Calculated properties

| Compound | Symmetry | Case | Functional | Theoretical band-gap energy [eV] | experimental value |
|---|---|---|---|---|---|
| Ni2PSbS2 | P21 | - | PBEsol | 0.00 | - |
| KNaH2Se2 | Pm | - | PBE0+D3(BJ) | 4.08 | - |
| GaAlNaKTe4 | I222 | - | GW (G0W0@PBE) | 1.73 | - |
| Bi4Se3Te3 | C2/m | - | HSEsol | 0.65 | - |
| PtNiGe2 | P21/m | (010) surface, 7.2 Å film | LDA | 0.00 | - |
| SnSiS2Se2 | P1 | - | PBEsol | 1.64 | - |
| ZnMgSi2O6 | I222 | - | PBEsol | 3.95 | - |
| Mo3W(0001) surface | R-3m | film 3.6 angstroms in thickness | PBEsol | 0.00 | - |
| NbTaSb2(1 0 0) surface | Imm2 | film 5.5 angstroms in thickness | PBEsol | 0.00 | - |
| O1-NiO2 | P-3m1 | - | HSEsol | 2.20 | - |
| berndtite (SnS2) | P-3m1 | ultrathin sheet, layer count 4 | HSE06@PBE | 2.20 | SnS2 (P-3m1): band gap 2.27 eV (monolayer) |
| MnP-type NiSi(0 0 1) surface | Pnma | film 8.5 angstroms in thickness | r2SCAN+rVV10 | 0.00 | bulk NiSi (Pnma): band gap 0 eV (metallic, no gap) |
| GaLiS2 | - | (11-20)-oriented slab, thickness t ≈ 8 Å (ordered-cell indices), O substitution at the outermost S sites | PBE0@PBE | 4.16 | - |
| WZrN2O2(0 1 0) surface | Pc | film 5.1 angstroms in thickness | PBE | 2.24 | - |
| Al6Ga4InScN12 | P1 | - | HSE03 | 3.73 | - |
| In3Al3P5As | P1 | - | HSE06@PBE | 2.13 | - |
| NiMg3C4(0 1 0) surface | Immm | film 8.6 angstroms in thickness | PBE | 0.34 | - |
| SiGe(11-20) surface | P3m1 | slab thickness 3.9 Å, H-passivated | HSE06@PBE | 2.83 | Si0.5Ge0.5 (alloy, amorphous): optical gap 1.45 eV (film, hydrogenated a-Si,Ge:H, about 50 at.% Ge, glow discharge, Tauc plot) |
| Ga2In3P4As(11-20) surface | R3m | film 6.2 angstroms in thickness | PBE | 0.63 | - |
| Mo2S3Te | Cm | - | HSE06@PBE | 1.21 | - |
| 3R-MoSSe | - | ultrathin sheet, layer count 2 | LDA | 0.84 | MoSSe (P3m1): optical gap 1.78 eV (film, 1 layer, 0 K, photoluminescence of the neutral exciton) |
| orthorhombic tridymite (SiO2) | C2221 | (110) surface, 4.3 Å film | HSE06@PBE | 7.41 | SiO2 (P3221): optical gap 8.5 eV (the onset of absorption, not the exciton's peak, at 80 K, by optical absorption, on a single crystal) |
| Mo2WReO12 | I4mm | - | PBE | 0.00 | - |
| Hf2V2TiN5 | Immm | - | PBE | 0.00 | - |